First-principles data

Task: estimate the r2SCAN result for Al6FeY2 (Fm-3m, #225) (remark: doubtful).
Answer: enthalpy of formation -0.44 eV atom⁻¹

Task: estimate the r2SCAN result for AgAuSn8 (C222, #21).
Answer: enthalpy of formation 0.08 eV atom⁻¹

Task: estimate the SG4 result for CSV2 (R-3m, #166) (remark: doubtful: it includes the strain energy of another functional's geometry).
Answer: enthalpy of formation -0.78 eV atom⁻¹

When YZn3 (Pnma) is measured, the formation enthalpy is -160 kJ/mol (give or take 0.02, extrapolated from higher temperatures, at 298 K, from the vapour pressure of zinc).
Q: What does PBEsol give for YZn3 (Pnma)?
A: The enthalpy of formation is -0.38 eV atom⁻¹.

Q: What does r2SCAN give for Ge8Si5Sn (Cm, #8)?
A: The enthalpy of formation is 0.04 eV atom⁻¹.

Q: What does rVV10 give for a 2D form of MoReS4 (Pm, #6) (layer number N = 1)?
A: The enthalpy of formation is -0.61 eV atom⁻¹.

Q: What does HSE06 give for OsAl2 (I4/mmm) (remark: doubtful: it includes the strain energy of another functional's geometry)?
A: The enthalpy of formation is -0.74 eV atom⁻¹.

Measurements on Pb3O4 (P42/mbc) find a formation enthalpy of -718.4 kJ/mol (298.15 K).
Task: estimate the LDA result for Pb3O4 (P42/mbc) (remark: doubtful: it includes the strain energy of another functional's geometry).
Answer: enthalpy of formation -1.30 eV atom⁻¹

Q: What does HSE06 give for AuCaIn (Pnma, #62) (remark: doubtful: it includes the strain energy of another functional's geometry)?
A: The enthalpy of formation is -0.69 eV atom⁻¹.

Q: What does optB88-vdW give for Al2CaPt3 (P6/mmm, #191) (remark: doubtful: it includes the strain energy of another functional's geometry)?
A: The enthalpy of formation is -1.05 eV atom⁻¹.

Task: estimate the PBEsol result for LaNa2SbTe4 (P2/m, #10).
Answer: enthalpy of formation -0.88 eV atom⁻¹

Q: What does HSE06 give for NbSi6TaW (Fmm2, #42) (remark: doubtful: it includes the strain energy of another functional's geometry)?
A: The enthalpy of formation is -0.44 eV atom⁻¹.